DFT results

compound, symmetry, case, experimental value, functional, remark, result
WMoSe4, P-3m1, +1.5% biaxial strain in the (0001) plane, "Mo0.5W0.5Se2 (monolayer, P63/mmc): optical gap = 1.65 eV (monolayer, 12 K, photoluminescence)", HSE06@PBE, -, calculated band gap 1.3 eV
BiBr₆Cs₂Li, "P4/mmm, No. 123", -, -, DFT (PBE), -, electron band mass 0.20 m0
Ba₂HfO₆Zr, "P4/mmm, No. 123", -, -, DFT-LDA, -, V/N 14 Å³/atom
Pd3Fe, Pm-3m, on the lattice of Ni3Fe, "unstrained Pd3Fe (Cu3Au type, Pm-3m): ordered moment = 2.7 μB (for Fe)", SCAN, -, density of states within about 0.2 eV of the Fermi energy 0.580 states/eV per atom; Fermi velocity averaged over the Fermi surface 4.227 10⁵ m/s; degree of spin polarisation around EF -51.58 %; largest atomic spin magnetic moment 3.138 Bohr magnetons
Hf3W2Si3, P63/mcm, -, -, MACE-MPA-0 (machine-learned potential), -, arithmetic mean of the Voigt and Reuss shear moduli 97.65 GPa; Hill Young's modulus EH 251.5 GPa; second-order elastic constant C11 367.1 GPa; second-order elastic constant C12 148.0 GPa; second-order elastic constant C13 72.33 GPa; second-order elastic constant C33 458.9 GPa
Ag₂H₆Li, "P321, No. 150", -, -, DFT (PBEsol), -, density of states within about 0.2 eV of the Fermi energy 0.121 states/eV per atom
C₃GeSi₄, "Cm, No. 8", -, -, optB88-vdW, -, V/N 13 Å³/atom
SrAl2SnO6, P4/mmm, -, -, MACE-MPA-0 (machine-learned potential), -, ΔEf -2.4 eV atom⁻¹
CoLa₄O₈Tl, "Cmmm, No. 65", -, -, PBE+U, -, V/N 16 Å³/atom
SrAu5, P6/mmm, -, -, RPBE, -, density of states within about 0.2 eV of the Fermi energy 0.370 states/eV per atom
Cr3NiBi4, P-3m1, on the lattice of Cr3NiSb4, -, DFT (r2SCAN), -, magnetic moment per atom 1.3 μ_B/atom
TiTaCo2, P4/mmm, -, -, SevenNet-0 (machine-learned potential), -, ΔEf -0.3 eV atom⁻¹
PdPtTe2, P-3m1, at 1 GPa, -, DFT (PBEsol), -, ΔV/V0 -0.848 %
Ge2CdZnO4, Cm, -, -, DFT (r2SCAN), doubtful: it includes the strain energy of another functional's geometry, ΔEf -1.2 eV atom⁻¹
AlGa₂P₃, "Imm2, No. 44", -, -, vdW-DF-C09, without LO-TO splitting, highest-frequency Γ mode without LO–TO splitting 436 cm-1
La₂O₂Te, "I4/mmm, No. 139", (001)-plane biaxial strain: +2%, -, PET-OMat-S (machine-learned potential), -, energy difference ΔE with respect to the unstrained lattice 10.00 meV atom⁻¹; average in-plane stress (tensile positive) 3.310 GPa
Ba₂LaO₆Ru, "P1̄, No. 2", -, "ordered moment = 1.96 μB (powder, for Ru, neutron diffraction)", HSE06@PBE, -, largest atomic spin magnetic moment 1.990 Bohr magnetons
ordered Ta₀.₄Nb₀.₆N, "Immm, No. 71", -, -, DFT (PBEsol), -, ΔEf -1.2 eV atom⁻¹
HfNbO₄, "R3̄m, No. 166", "-3% biaxial strain in (0001), no Poisson relaxation", -, DFT (PBEsol), -, density of states within about 0.2 eV of the Fermi energy 0.826 states/eV per atom; energy difference ΔE with respect to the unstrained lattice 36.96 meV atom⁻¹; average in-plane stress (tensile positive) -20.50 GPa
CHfNTi, "R3m, No. 160", using the HfZrCN cell parameters, -, DFT (PBEsol), -, density of states within about 0.2 eV of the Fermi energy 0.330 states/eV per atom
GeInOSc, "R3̄m, No. 166", -, -, DFT-LDA, -, density of states within about 0.2 eV of the Fermi energy 0.366 states/eV per atom
HfLu₂O₇Si, "Cm, No. 8", -, -, RPBE, doubtful, hole effective mass (harmonic mean over directions) 3.485 m0
orthorhombic La₂O₅Ti, -, (001)-plane biaxial strain: +2%, -, PET-MAD-S 1.6 (machine-learned potential), -, energy difference ΔE with respect to the unstrained lattice 5.807 meV atom⁻¹; average in-plane stress (tensile positive) 2.914 GPa
MgS₃Se₂Zn₄, "R3m, No. 160", -, -, AM05, -, electron band mass 0.15 m0
Ga7P4Sb3, Cm, Cm order with 52% unlike pairs, -, DFT (PBE), -, V/N 24 Å³/atom
CdPSe₃, -, "2D form, isotropic in-plane strain of +2%", -, DFT-LDA, -, E_vac − E_CBM 4.8 eV
FeNd₂O₄, "I4/mmm, No. 139", -, -, DFT (r2SCAN), doubtful: it includes the strain energy of another functional's geometry, ΔEf -2.9 eV atom⁻¹
MnOsSn, "P6₃/mmc, No. 194", -, -, SevenNet-0 (machine-learned potential), -, ΔEf 0.3 eV atom⁻¹
ZnTe, F-43m, -3% biaxial strain in the (110) plane, unstrained ZnTe (F-43m): electronic permittivity = 7.28, DFT (PBE), doubtful, average ε∞ 9.012
CSi₇, "P4̄3m, No. 215", -, -, DFT-LDA, -, density of states within about 0.2 eV of the Fermi energy 0.047 states/eV per atom; arithmetic mean of the Voigt and Reuss shear moduli 77.05 GPa; Hill Young's modulus EH 188.8 GPa; second-order elastic constant C11 192.5 GPa; second-order elastic constant C12 75.28 GPa; second-order elastic constant C44 92.52 GPa
FO₂V, "P4/mmm, No. 123", using the NbO₂F cell parameters, -, rSCAN, -, magnetic moment per atom 0.0 μ_B/atom
Al₄Au₄BaTa, "P4mm, No. 99", -, -, PET-OMat-S (machine-learned potential), -, V/N 20 Å³/atom